Computed values

| Formula | Symmetry | Case | lab value | Theory | Remark | Highest zone-center phonon [cm⁻¹] |
|---|---|---|---|---|---|---|
| CdBe$_{2}$Zn$_{2}$Se$_{5}$ | R3m | - | - | PBEsol | without LO-TO splitting | 540 |
| wurtzite BeO | - | +2.25% shear strain between [1-100] and [11-20] | unstrained BeO (bromellite, P63mc): highest zone-centre phonon = 1097 cm⁻¹ (Raman) | r2SCAN | without LO-TO splitting | 897 |
| YAu$_{5}$ | F$\bar{4}$3m | - | - | PBEsol | without LO-TO splitting | 238 |
| Rb2AsCl5 | I4mm | - | - | PBEsol | without LO-TO splitting | 375 |
| VCr$_{3}$ | Fm$\bar{3}$m | - | - | r2SCAN | without LO-TO splitting | 339 |
| Ca$_{3}$AsBrCl$_{2}$ | P4/mmm | on the lattice of Ca3SbBrCl2 | - | r2SCAN | without LO-TO splitting | 199 |
| BaMg$_{4}$Ga$_{2}$Si | P4/mmm | - | - | PBEsol | without LO-TO splitting | 282 |
| Sr$_{2}$ScNbO$_{6}$ | Fm$\bar{3}$m | - | - | PBEsol | without LO-TO splitting | 852 |
| CrSnO2 | P63/mmc | +1.5% biaxial strain in the (11-20) plane | - | PET-OMat-S (machine-learned potential) | without LO-TO splitting | 546 |
| α-quartz GeO2 | P3121 | -3% biaxial strain in the (0001) plane | unstrained GeO2 (P3121): highest zone-centre phonon = 960 cm⁻¹ (Raman) | rigid-ion Morse (force field) | without LO-TO splitting | 1037 |
| In$_{2}$S$_{3}$ | R$\bar{3}$c | - | In2S3 (tetragonal defect spinel, I41/amd): highest zone-centre phonon = 367 cm⁻¹ (Raman scattering) | PBEsol | without LO-TO splitting | 334 |
| rhombohedral BN | - | -2% uniaxial strain along [11-20] | unstrained BN (rhombohedral, ABC stacking, R3m): highest zone-centre phonon = 1366 cm⁻¹ (powder, Raman spectroscopy) | r²SCAN+rVV10 | without LO-TO splitting | 1421 |
| Sc$_{2}$RuIn | P4/mmm | at 1.5 GPa | - | HSE06 | without LO-TO splitting | 315 |
| CsLi$_{2}$BiBr$_{6}$ | R$\bar{3}$ | -1% biaxial strain in the (10-10) plane | - | r2SCAN | without LO-TO splitting | 249 |
| InNbO$_{3}$ | R3m | - | - | MACE-MPA-0 (machine-learned potential) | without LO-TO splitting | 543 |
| NbTa$_{2}$C$_{2}$ | R$\bar{3}$m | on the lattice of NbV2C2 | - | HSE06 | without LO-TO splitting | 808 |
| In$_{2}$Si$_{4}$O$_{11}$ | P$\bar{1}$ | - | - | rVV10 | without LO-TO splitting | 1011 |
| LuCuO$_{2}$ | P6$_{3}$/mmc | - | - | PET-OMAD-S (machine-learned potential) | without LO-TO splitting | 698 |
| half-Heusler TaCoSn | - | - | - | LDA | without LO-TO splitting | 270 |
| Cd$_{3}$Pt$_{4}$Al | I4/mmm | - | - | HSE06 | without LO-TO splitting | 247 |
| Y$_{2}$Co$_{2}$RhPb | C2/m | - | - | PBEsol | without LO-TO splitting | 273 |
| wakefieldite (YVO$_{4}$) | - | -1.5% biaxial strain in the (001) plane | unstrained YVO4 (I41/amd): highest zone-centre phonon = 892 cm⁻¹ (Raman scattering) | r2SCAN | without LO-TO splitting | 933 |
| Zr2N | I41/amd | +1.5% biaxial strain in the (001) plane | - | HSEsol | without LO-TO splitting | 563 |
| Mn$_{5}$Si | Cmmm | - | - | PBEsol | without LO-TO splitting | 389 |